{"formula": "AgPS3", "sg": "Immm", "xc": "r2SCAN", "volume [Å³/atom]": 24.5, "experiment": "AgPS3 (C2/m): volume 21.13 Å³/atom (diffraction)"}
{"formula": "carbon dioxide", "sg": "Pbcn", "case": "at 0.5 gigapascals", "xc": "rev-vdW-DF2", "volume [Å³/atom]": 13.8, "experiment": "CO2 (Pa-3) at ambient pressure: volume 14.82 Å³/atom (150 K, diffraction)"}
{"formula": "LaCrO4", "sg": "I41/a", "case": "no spin", "xc": "PBEsol", "volume [Å³/atom]": 13.0}
{"formula": "Au5Zn3", "sg": "P4/mmm", "xc": "HSE06", "volume [Å³/atom]": 16.3}
{"formula": "Bi3La4Te", "sg": "P2/c", "xc": "HSE06", "volume [Å³/atom]": 35.8}
{"formula": "Cd2HgS2Te", "sg": "I-4m2", "xc": "PBEsol", "volume [Å³/atom]": 28.0}
{"formula": "Pb7SnS6Se2", "sg": "C2/m", "xc": "r2SCAN", "volume [Å³/atom]": 27.1}
{"formula": "Zn2CuMgSe4", "sg": "I-42m", "xc": "r2SCAN", "volume [Å³/atom]": 23.0}
{"formula": "Sn3O4", "sg": "P21/c", "xc": "rVV10", "volume [Å³/atom]": 17.2}
{"formula": "W3Ti3CN5", "sg": "P3m1", "xc": "LDA", "volume [Å³/atom]": 9.6}
{"formula": "Hf5ZrGa2O2", "sg": "Amm2", "xc": "r2SCAN", "volume [Å³/atom]": 16.3}
{"formula": "Al2Co5Fe", "sg": "I4/mmm", "xc": "MACE-MPA-0 (machine-learned potential)", "volume [Å³/atom]": 11.6}
{"formula": "Al3Co3Nb2", "sg": "P4mm", "xc": "r2SCAN", "volume [Å³/atom]": 13.6}
{"formula": "UAsTe", "sg": "P4/nmm", "case": "+3% (001) biaxial strain", "xc": "HISS", "remark": "doubtful: the run may have ended in a false, metastable or unconverged electronic or spin state", "volume [Å³/atom]": 26.4, "experiment": "unstrained UAsTe (P4/nmm): volume 25.36 Å³/atom (diffraction)"}
{"formula": "Ag2GeSiTe4", "sg": "Fmm2", "case": "[001] axis strained uniaxially by -1%", "xc": "HSE06", "volume [Å³/atom]": 30.8}
{"formula": "GaSb3S3Te3", "sg": "Pm", "case": "[010] axis strained uniaxially by -0.5%", "xc": "r2SCAN+D3(BJ)", "volume [Å³/atom]": 27.4}
{"formula": "Nb9AsO25", "sg": "P4/n", "case": "-3% uniaxial strain along [110]", "xc": "PBEsol", "volume [Å³/atom]": 13.3}
{"formula": "Pb2Ba7Li2P12O40", "sg": "P-1", "xc": "MACE-MPA-0 (machine-learned potential)", "volume [Å³/atom]": 15.2, "experiment": "volume 14.33 Å³/atom (296 K, diffraction)"}
{"formula": "Cu2GeSe3", "sg": "Cmc21", "xc": "HSE06", "volume [Å³/atom]": 21.9, "experiment": "Cu2GeSe3 (Cc): volume 21.48 Å³/atom (293 K, diffraction)"}
{"formula": "ZnHg2SeTe2", "sg": "P3m1", "case": "at 2 gigapascals", "xc": "r2SCAN", "volume [Å³/atom]": 29.9}
{"formula": "GaNi6Ti", "sg": "P4/mmm", "xc": "PET-MAD-S 1.6 (machine-learned potential)", "volume [Å³/atom]": 11.2}
{"formula": "Cu2CeCd", "sg": "P6_3/mmc", "xc": "r2SCAN", "remark": "doubtful", "volume [Å³/atom]": 19.5}
{"formula": "magnesium orthotitanate", "sg": "Imma", "case": "at 8 gigapascals", "xc": "GAM", "volume [Å³/atom]": 10.5}
{"formula": "NbRb3O4", "sg": "I-42m", "case": "+3% (100) biaxial strain", "xc": "vdW-DF-C09", "volume [Å³/atom]": 24.2}